| formula | space group | case | functional | remark | result | measured |
|---|---|---|---|---|---|---|
| In2Ni9Nb | P4/mmm, no. 123 | with the lattice vectors of NbNi9Al2 | GGA-PBEsol | - | mean distance to the nearest neighbour 2.490 Å; mean distance from the In site to its 12 nearest neighbours 2.525 Å | - |
| Na2AgCuO4 | Amm2 | +1.5% biaxial strain in the (100) plane | GGA-PBE | - | calculated smallest direct gap 0.727 eV | - |
| CrBr3 | R-3 | - | r²SCAN | - | largest spin moment on one atom 2.991 μB | ordered moment 2.74 μB (rhombohedral layered, for Cr, 6 K, neutron powder diffraction) |
| W5Ti2 | Fmmm, no. 69 | ε = +1.5% along [001], all other strain components zero | GGA-PBEsol | - | mean distance to the nearest neighbour 2.737 Å; shortest distance from W to its first shell of neighbours 2.735 Å; longest distance from W to its first shell of neighbours 2.770 Å | - |
| ordered Ta0.5Nb0.5P | Imm2, no. 44 | - | PET-OMat-S (machine-learned potential) | - | volume 16.0 Å³ per atom | - |
| tungsten disulfide | P63/mmc, no. 194 | -1.2% biaxial strain parallel to (0001) | PBE+D3(BJ) | - | energy relative to the unstrained cell 5.048 meV/atom; mean in-plane stress, positive in tension -3.812 GPa | - |
| Al5GaWO12 | P1 | - | SevenNet-l3i5 (machine-learned potential) | without LO-TO splitting | top optical phonon 847 cm⁻¹ | - |
| CoIr | Pm, no. 6 | ε_biax = -3% in the (010) plane, all other strains zero | GGA-PBE | - | mean distance to the nearest neighbour 2.479 Å; shortest distance from Co to its first shell of neighbours 2.446 Å; longest distance from Co to its first shell of neighbours 2.667 Å | - |